First-principles data

We ran GFN1-xTB (tight binding) on PbSe2 in I4/mcm, No. 140 (ε_[100] = -0.75%, uniaxial) (remark: without LO-TO splitting) and found that its top optical phonon is 302 cm-1.

When Cd4SSe3 in R3m, No. 160 ((0001)-plane biaxial strain: +1%) is calculated with Stillinger-Weber (force field) (remark: without LO-TO splitting), the top optical phonon is 354 cm-1.

We ran r²SCAN on rock-salt GaTe in Fm-3m (+2.25% biaxial strain in the (001) plane, other dimensions held) (remark: without LO-TO splitting) and found that its top optical phonon is 87 cm-1. When unstrained GaTe (C2/m) is measured, the highest zone-centre phonon is 284 cm⁻¹ (Raman scattering).

When KNaRbIrH6 in F-43m is calculated with HSE06 (remark: without LO-TO splitting), the top optical phonon is 2197 cm-1.

When PtRh in P-6m2, No. 187 is calculated with AM05 (remark: without LO-TO splitting), the top optical phonon is 220 cm-1.

We ran HSE06 on Cu2CdGeS2Se2 in Fmm2 (-3.6% biaxial strain in the (001) plane) (remark: without LO-TO splitting) and found that its top optical phonon is 373 cm-1.

We ran r²SCAN on GaInNa2Se4 in I-4, No. 82 (under 1.5 GPa) (remark: without LO-TO splitting) and found that its top optical phonon is 261 cm-1.

We ran Stillinger-Weber (force field) on HgS4TeZn4 in R3m, No. 160 (remark: without LO-TO splitting) and found that its top optical phonon is 447 cm-1.

We ran PBEsol on AlNbRu2 in Fm-3m, No. 225 (+1.5% strain along [111], no Poisson relaxation) (remark: without LO-TO splitting) and found that its top optical phonon is 304 cm-1.

When MgO8Zn7 in P3m1, No. 156 ((0001)-plane biaxial strain: +1.5%) is calculated with PBEsol (remark: without LO-TO splitting), the top optical phonon is 529 cm-1.

When Ge3SiSn4 in Cm, No. 8 is calculated with PBEsol (remark: without LO-TO splitting), the top optical phonon is 350 cm-1.

We ran r²SCAN on Co3Te4V in P-43m, No. 215 (remark: without LO-TO splitting) and found that its top optical phonon is 292 cm-1.

When Ag2MnPbSe4 in I-42m, No. 121 is calculated with PET-OMat-S (machine-learned potential) (remark: without LO-TO splitting), the top optical phonon is 243 cm-1.

When Pb3Te4 in R-3m is calculated with LDA (remark: without LO-TO splitting), the top optical phonon is 123 cm-1.

When CuS2Sc in P3m1, No. 156 is calculated with HSE06 (remark: without LO-TO splitting), the top optical phonon is 368 cm-1.

We ran MACE-MPA-0 (machine-learned potential) on DyAg3Ga2 in P6/mmm (remark: without LO-TO splitting) and found that its top optical phonon is 208 cm-1.

We ran MACE-MPA-0 (machine-learned potential) on TaNiSi in F-43m (-2% biaxial strain in the (001) plane) (remark: without LO-TO splitting) and found that its top optical phonon is 328 cm-1.

When O4Ru in C2/c, No. 15 (under 3 GPa) is calculated with MACE-MPA-0+D3(BJ) (machine-learned potential) (remark: without LO-TO splitting), the top optical phonon is 944 cm-1.

We ran PET-OMAD-S (machine-learned potential) on Tl2SnSTe2 in P3m1 (remark: without LO-TO splitting) and found that its top optical phonon is 160 cm-1.

When Fe5Ni in P4/mmm, No. 123 (ε_[001] = +3%, uniaxial) is calculated with PET-OMat-S (machine-learned potential) (remark: not the ground state; without LO-TO splitting), the top optical phonon is 289 cm-1.

We ran SevenNet-0 (machine-learned potential) on Ga2N2NbZr3 in P3m1, No. 156 (constrained to the Ti3NbGa2N2 lattice) (remark: without LO-TO splitting) and found that its top optical phonon is 736 cm-1.

We ran Stillinger-Weber (force field) on Cd5SSe3Te in R3m, No. 160 (ε_[11-20] = +1.2%, uniaxial) (remark: without LO-TO splitting) and found that its top optical phonon is 350 cm-1.

When GeInN2Zr4 in P-6m2, No. 187 is calculated with HSE06 (remark: without LO-TO splitting), the top optical phonon is 523 cm-1.

When CsN2P in Fd-3m, No. 227 is calculated with PET-OMat-S (machine-learned potential) (remark: without LO-TO splitting), the top optical phonon is 1098 cm-1.